Calculated properties

Q: What does HSE03 give for monoclinic SnNb2O6 (001) [C2/c, #15] (5.6 Å thick layer) (remark: doubtful: the cells may differ in a second way, such as a distortion that only some of them made, so their differences needn't come from the stated change)?
A: The calculated band-gap energy is 3.92 eV.
When bulk SnNb2O6 (C2/c) is measured, the band gap is 2.4 eV.

Task: estimate the DFT (LDA) result for a neutral N vacancy in Ga2Al2NP3 [R3m] (32-atom cell, from the pure elements) (remark: doubtful: it includes the strain energy of another functional's geometry).
Answer: energy of formation 2.69 eV

Q: What does hybrid DFT (HSE06) give for orthorhombic CoAsO4 (110) [Imma, #74] (8.0 Å thick layer)?
A: The calculated direct band gap is 3.682 eV.

Task: estimate the hybrid DFT (HSE06) result for tetragonal Nb6VPt (100) [I4/mmm, #139] (4.6 Å thick layer) (remark: doubtful).
Answer: electronic DOS in a window of about ±0.2 eV centered on the Fermi energy 0.967 states/eV per atom

Task: estimate the DFT (r2SCAN) result for a neutral Hf vacancy (site 1 of 2) in Hf3ZrO8 [I-42m] (24-atom cell) (remark: doubtful: the result may have an error that comes from the set-up or the analysis).
Answer: average outward displacement of the defect's nearest neighbors 0.043 Å

Task: estimate the mBEEF result for the (100) surface of Ag2AlBSe4 [I-4] (11.5 Å film) (remark: doubtful: it includes the strain energy of another functional's geometry).
Answer: surface energy γ 0.58 J/m2

Task: estimate the DFT (r2SCAN) result for a lead-on-silver substitution in tetragonal AgHg2GaS4 [I-42m, #121] (on 1 of 4 sublattice sites).
Answer: calculated maximum bandgap in the neighbourhood of the Fermi energy 0.351 eV and calculated gap between the highest occupied and lowest unoccupied levels 0.000 eV

Q: What does optPBE-vdW give for tetragonal YSc2Ni3 [P4/mmm, #123]?
A: The calculated band-gap energy is 0.00 eV.

Q: What does DFT-PBEsol give for the (100) surface of Hf3C2O [C2/m] (9.7 Å film)?
A: The surface energy γ is 2.73 J/m2.

Q: What does hybrid DFT (HSE06) give for a neutral sulfur vacancy in monoclinic In3GaTe3S [Cm, #8] (32 atoms/cell)?
A: The calculated maximum bandgap in the neighbourhood of the Fermi energy is 0.226 eV and the calculated gap between the highest occupied and lowest unoccupied levels is 0.226 eV.

Task: estimate the r2SCAN+rVV10 result for monoclinic BaCuCrS3 [P21/m, #11] (remark: doubtful: it includes the strain energy of another functional's geometry).
Answer: heat of formation -1.40 eV/atom

Task: estimate the hybrid DFT (HSE06) result for the (11-20) surface of BaReF6 [R-3m] (3.7 Å film).
Answer: ionization potential 6.64 eV

Task: estimate the DFT (LDA) result for In substituting for Mn in Y2MnSe4 [I41/amd] (1 in 4) (remark: doubtful: the moment doesn't fit the electron count, so bands are partly filled on this k-mesh).
Answer: M_tot per cell 14.89 μB and max. atomic spin moment ms 4.691 μB

Q: What does DFT-PBEsol give for a (001) film of ThN (about 13 Å thick, with Sc for the outermost Th)?
A: The workfunction is 2.90 eV.

Q: What does DFT (LDA) give for orthorhombic CaCuO2 [Cmmm, #65]?
A: The electronic DOS in a window of about ±0.4 eV centered on the Fermi energy is 0.367 states/eV per atom.

Q: What does DFT (r2SCAN) give for tetragonal LaCuRhGe2 [I-4m2, #119]?
A: The electronic DOS in a window of about ±0.2 eV centered on the Fermi energy is 0.661 states/eV per atom.

Q: What does HISS give for hexagonal Y2Ir3Ga (10-10) [P63/mmc, #194] (4.7 Å thick layer) (remark: doubtful: it includes the strain energy of another functional's geometry)?
A: The surface energy γ is 1.96 J/m2.

Task: estimate the BEEF-vdW result for Ta substituting for Mo in MoAgCl6 [R-3] (1 in 4).
Answer: electronic DOS in a window of about ±0.4 eV centered on the Fermi energy 0.367 states/eV per atom, spin polarization near the Fermi level 89.34 %, M_tot per cell 3 μB and max. atomic spin moment ms 0.920 μB

Task: estimate the HISS result for orthorhombic LaTaN2O (010) [Pbcm, #57] (5.6 Å thick layer).
Answer: calculated direct band gap 3.798 eV
In the lab, bulk LaTaN2O (alloy, Imma) shows a band gap of 2.0 eV (optical measurement).

Q: What does hybrid DFT (HSE06) give for the (010) surface of BaScCuTe3 [P21/m] (8.5 Å film)?
A: The conduction band minimum below the vacuum level is 3.09 eV.

Q: What does hybrid DFT (HSE06) give for tetragonal LaPdMnGe2 (100) [I-4m2, #119] (8.5 Å thick layer)?
A: The electronic DOS in a window of about ±0.2 eV centered on the Fermi energy is 0.334 states/eV per atom, the spin polarization near the Fermi level is 51.60 % and the max. atomic spin moment ms is 4.162 μB.

Q: What does TM give for the (11-20) surface of FrNbF6 [R-3] (8.1 Å film)?
A: The ionization potential is 9.51 eV.

Task: estimate the DFT (r2SCAN) result for the (010) surface of In2GaP2As [Cm] (8.2 Å film).
Answer: conduction band minimum below the vacuum level 3.82 eV

Task: estimate the DFT-PBEsol result for orthorhombic SnGeTe2 (100) [Fdd2, #43] (19.4 Å thick layer).
Answer: calculated direct band gap 0.156 eV

Task: estimate the DFT (r2SCAN) result for orthorhombic Bi2SSe2 (010) [Pnma, #62] (6.1 Å thick layer).
Answer: surface energy γ 0.38 J/m2

Task: estimate the DFT (r2SCAN) result for hexagonal UHg2 [P6/mmm, #191].
Answer: net spin moment 1.11 μ_B/atom

Q: What does DFT (r2SCAN) give for tetragonal MgIn2Ga2 (100) [P4/mbm, #127] (10.8 Å thick layer)?
A: The workfunction is 4.22 eV.

Q: What does PET-OMat-S (machine-learned potential) give for monoclinic Co2Zr2TiGe4 [Cm, #8]?
A: The GH is 59.51 GPa, the Young's modulus E in the Hill approximation is 155.9 GPa, the highest Γ-point phonon frequency of the simulation cell is 318.7 cm-1, the Co2Ti3Ge4–Co2Zr3Ge4 mixing energy (C2/m endmembers as reference) is -5.675 meV per atom, the VRH Poisson's ratio is 0.310 and the speed of sound (longitudinal, polycrystalline) is 5.412 km s⁻¹.

Q: What does DFT (r2SCAN) give for a neutral sulfur vacancy (site 2 of 4) in monoclinic TaTi2SnS8 [C2/m, #12] (24 atoms/cell)?
A: The electronic DOS in a window of about ±0.4 eV centered on the Fermi energy is 0.540 states/eV per atom.

Task: estimate the DFT (r2SCAN) result for a two-dimensional (2D) nanosheet of WMoTeS2Se (remark: doubtful).
Answer: ionization potential 6.02 eV

Q: What does optB88-vdW give for the (10-10) surface of Pb3Se2Te [P-3m1] (11.4 Å film) (remark: doubtful: it includes the strain energy of another functional's geometry)?
A: The surface energy γ is 0.51 J/m2.

Task: estimate the MS-PBEl result for monoclinic Ta4Se3S5 [Cm, #8] (remark: doubtful: it includes the strain energy of another functional's geometry).
Answer: TaS2–TaSe2 mixing energy (R-3m endmembers as reference) -0.126 meV per atom